DFT results

r²SCAN predicts that tetragonal Zr2MnIr2CuAl2 (space group No. 115) (P-4m2 chemical order, 67% hetero-pairs) has an electronic density of states near the Fermi level (within about 0.4 eV) of 0.329 states/eV per atom and an energy difference ΔE with respect to the P-4m2 arrangement having 100% dissimilar-atom pairs of 59.03 meV per atom.
GGA-PBEsol predicts that monoclinic Pt2Fe5Pd3 (space group No. 10) (at the lattice parameters of Mn2Fe5Pd3) has an average nearest-neighbor distance of 2.567 Å and a ⟨dNN⟩ (Pt site, 12-fold coordination) of 2.587 Å.
RS-DDH gives Y2SiCrO8 (space group I-4) (on the lattice of Y2SiMoO8) a calculated band gap of 2.5 eV.
HSE06+D3 predicts that triclinic C10H4N2S2 (space group No. 2) (-0.5% biaxial strain parallel to (010)) has an atomic volume of 13 Å³ per atom. In experiments on unstrained C10H4N2S2 (P-1), the volume is 12.78 Å³/atom (173 K, diffraction).
GAM gives rhombohedral PdNi5Te6Se2 (space group No. 160) (+1% biaxial strain parallel to (0001)) an electronic density of states near the Fermi level (within about 0.4 eV) of 0.646 states/eV per atom.
DFT-LDA predicts that hexagonal Sc4GaC2Bi (space group No. 187) has a formation energy per atom of -0.7 eV per atom.
HSE predicts that monoclinic AuSb3O6 (space group No. 10) (10 GPa) has a calculated smallest valence-to-conduction band gap at the same k-point of 1.764 eV.
GGA-PBEsol gives tetragonal PtFe6Ni7 (space group No. 123) (1.5 GPa) an atomic volume of 11 Å³ per atom.